Calculated properties

- La2NpO4S in P4/mmm: r2SCAN+U ω_max(Γ) without LO-TO splitting 589 cm⁻¹, strongest IR peak intensity normalized to the sum of all IR intensities 57 %, IR intensity of the strongest mode 4243 km/mol per formula unit, total integrated infrared absorption intensity per unit volume 53.71 km/mol per Å³, ν (strongest IR line) 300 cm⁻¹
- TiN3 in P4/nmm: DFT (r2SCAN) ω_max(Γ) without LO-TO splitting 2295 cm⁻¹, wavenumber of the softest optical phonon 72 cm⁻¹, root-mean-square vibrational frequency 725 cm⁻¹
- beryllium molybdate in P3_121: DFT (r2SCAN) ω_max(Γ) without LO-TO splitting 1027 cm⁻¹, frequency of the most intense Raman mode in the 700–1400 cm⁻¹ range 1008 cm⁻¹, Raman scattering efficiency of the strongest peak in the 700–1400 cm⁻¹ range 298.4 10⁻⁹ per cm and steradian, fraction of the full spectrum's integrated Raman intensity due to the strongest line from 700 to 1400 cm⁻¹ 46 %, combined scattering efficiency of all Raman peaks from 700 to 1400 cm⁻¹ (longitudinal optical phonons omitted) 389.2 10⁻⁹ per cm and steradian
- W2Si3O12 in R-3c: DFT (r2SCAN) ω_max(Γ) without LO-TO splitting 1190 cm⁻¹, intensity of the strongest IR band in the 770–1250 cm⁻¹ region relative to the total IR intensity at all frequencies 44 %, maximum IR mode intensity (770–1250 cm⁻¹) 12662 km/mol per formula unit, summed intensity of all IR-active modes within 770–1250 cm⁻¹ per unit volume 86.40 km/mol per Å³, strongest IR peak position (770–1250 cm⁻¹) 889 cm⁻¹
- pyrochlore yttrium hafnate: DFT (r2SCAN) ω_max(Γ) without LO-TO splitting 800 cm⁻¹, frequency of the most intense Raman mode in the 120–400 cm⁻¹ range 311 cm⁻¹, Raman scattering efficiency of the strongest peak in the 120–400 cm⁻¹ range 165.1 10⁻⁹ per cm and steradian, fraction of the full spectrum's integrated Raman intensity due to the strongest line from 120 to 400 cm⁻¹ 58 %, combined scattering efficiency of all Raman peaks from 120 to 400 cm⁻¹ (longitudinal optical phonons omitted) 200.4 10⁻⁹ per cm and steradian
- delafossite copper indium oxide in R-3m: r2SCAN+U ω_max(Γ) without LO-TO splitting 665 cm⁻¹, strongest IR peak intensity normalized to the sum of all IR intensities 62 %, IR intensity of the strongest mode 1086 km/mol per formula unit, total integrated infrared absorption intensity per unit volume 31.99 km/mol per Å³, ν (strongest IR line) 377 cm⁻¹; vs experimental value: highest zone-centre phonon 678 cm⁻¹ (3-layer polytype, powder, Raman)
- BaNi2P8 in I4/mmm: DFT (r2SCAN) ω_max(Γ) without LO-TO splitting 521 cm⁻¹, wavenumber of the softest optical phonon -344 cm⁻¹
- Sc5O4N in I4/m: DFT (r2SCAN) ω_max(Γ) without LO-TO splitting 533 cm⁻¹
- ScCo2B2 in Fddd: DFT (r2SCAN) ω_max(Γ) without LO-TO splitting 812 cm⁻¹, wavenumber of the softest optical phonon 86 cm⁻¹, root-mean-square vibrational frequency 408 cm⁻¹
- Ba2CuTaO6 in Fm-3m: r2SCAN+U ω_max(Γ) without LO-TO splitting 752 cm⁻¹, strongest IR peak intensity normalized to the sum of all IR intensities 54 %, IR intensity of the strongest mode 9202 km/mol per formula unit, total integrated infrared absorption intensity per unit volume 130.33 km/mol per Å³, ν (strongest IR line) 243 cm⁻¹
- BeTaN2 in P6_3mc: DFT (r2SCAN) ω_max(Γ) without LO-TO splitting 919 cm⁻¹, wavenumber of the softest optical phonon 63 cm⁻¹, root-mean-square vibrational frequency 434 cm⁻¹
- SmCuO2 in R-3m: r2SCAN+U ω_max(Γ) without LO-TO splitting 660 cm⁻¹, strongest IR peak intensity normalized to the sum of all IR intensities 61 %, IR intensity of the strongest mode 1341 km/mol per formula unit, total integrated infrared absorption intensity per unit volume 33.03 km/mol per Å³, ν (strongest IR line) 301 cm⁻¹
- KLa2CuO4 in P-3m1: r2SCAN+U ω_max(Γ) without LO-TO splitting 669 cm⁻¹, strongest IR peak intensity normalized to the sum of all IR intensities 62 %, IR intensity of the strongest mode 3057 km/mol per formula unit, total integrated infrared absorption intensity per unit volume 33.34 km/mol per Å³, ν (strongest IR line) 220 cm⁻¹
- CsCuO2 in Cmcm: r2SCAN+U ω_max(Γ) without LO-TO splitting 680 cm⁻¹, strongest IR peak intensity normalized to the sum of all IR intensities 80 %, IR intensity of the strongest mode 1209 km/mol per formula unit, total integrated infrared absorption intensity per unit volume 17.33 km/mol per Å³, ν (strongest IR line) 609 cm⁻¹
- BaCo(SO4)2 in P-3: PBEsol+U ω_max(Γ) without LO-TO splitting 1142 cm⁻¹, ν (strongest IR line) 1079 cm⁻¹, strongest IR peak intensity normalized to the sum of all IR intensities 28 %, IR intensity of the strongest mode 2147 km/mol per formula unit, total integrated infrared absorption intensity per unit volume 47.31 km/mol per Å³
- YCuGa6 in P4/mmm: DFT (r2SCAN) ω_max(Γ) without LO-TO splitting 284 cm⁻¹, wavenumber of the softest optical phonon -21 cm⁻¹
- Cu3Ga2AlO6 in P6_3/mcm: r2SCAN+U ω_max(Γ) without LO-TO splitting 778 cm⁻¹, strongest IR peak intensity normalized to the sum of all IR intensities 35 %, IR intensity of the strongest mode 2329 km/mol per formula unit, total integrated infrared absorption intensity per unit volume 52.97 km/mol per Å³
- KY2CuO4 in P-3m1: r2SCAN+U ω_max(Γ) without LO-TO splitting 691 cm⁻¹, strongest IR peak intensity normalized to the sum of all IR intensities 66 %, IR intensity of the strongest mode 3194 km/mol per formula unit, total integrated infrared absorption intensity per unit volume 38.53 km/mol per Å³, ν (strongest IR line) 281 cm⁻¹
- ScVCoB6 in Pmma: DFT (r2SCAN) ω_max(Γ) without LO-TO splitting 980 cm⁻¹, wavenumber of the softest optical phonon 200 cm⁻¹, root-mean-square vibrational frequency 572 cm⁻¹
- molybdenum dioxydifluoride in Cmcm: DFT (r2SCAN) ω_max(Γ) without LO-TO splitting 907 cm⁻¹, frequency of the most intense Raman mode in the 700–1400 cm⁻¹ range 903 cm⁻¹, Raman scattering efficiency of the strongest peak in the 700–1400 cm⁻¹ range 1634.8 10⁻⁹ per cm and steradian, fraction of the full spectrum's integrated Raman intensity due to the strongest line from 700 to 1400 cm⁻¹ 55 %, combined scattering efficiency of all Raman peaks from 700 to 1400 cm⁻¹ (longitudinal optical phonons omitted) 2518.6 10⁻⁹ per cm and steradian
- normal spinel Mg2TiO4 in Fd-3m: r2SCAN+U ω_max(Γ) without LO-TO splitting 780 cm⁻¹, strongest IR peak intensity normalized to the sum of all IR intensities 50 %, IR intensity of the strongest mode 2895 km/mol per formula unit, total integrated infrared absorption intensity per unit volume 77.81 km/mol per Å³; vs experimental value: Mg2TiO4 (alloy, Fd-3m): highest zone-centre phonon 728 cm⁻¹ (Raman spectroscopy)
- silicon(IV) sulfide in I-42d: DFT (r2SCAN) ω_max(Γ) without LO-TO splitting 598 cm⁻¹, frequency of the most intense Raman mode in the 120–400 cm⁻¹ range 384 cm⁻¹, Raman scattering efficiency of the strongest peak in the 120–400 cm⁻¹ range 155.6 10⁻⁹ per cm and steradian, fraction of the full spectrum's integrated Raman intensity due to the strongest line from 120 to 400 cm⁻¹ 33 %, combined scattering efficiency of all Raman peaks from 120 to 400 cm⁻¹ (longitudinal optical phonons omitted) 329.4 10⁻⁹ per cm and steradian; vs experimental value: SiS2 (bulk chain structure of edge-sharing tetrahedra, Ibam): highest zone-centre phonon 630 cm⁻¹ (Raman)
- MgCo2B2 in I4/mmm: DFT (r2SCAN) ω_max(Γ) without LO-TO splitting 578 cm⁻¹, wavenumber of the softest optical phonon 243 cm⁻¹, root-mean-square vibrational frequency 396 cm⁻¹
- SrNi3Sb3 in Pm-3: DFT (r2SCAN) ω_max(Γ) without LO-TO splitting 283 cm⁻¹, wavenumber of the softest optical phonon 15 cm⁻¹, in-phase vibration frequency of Sr and its periodic replicas 54 cm⁻¹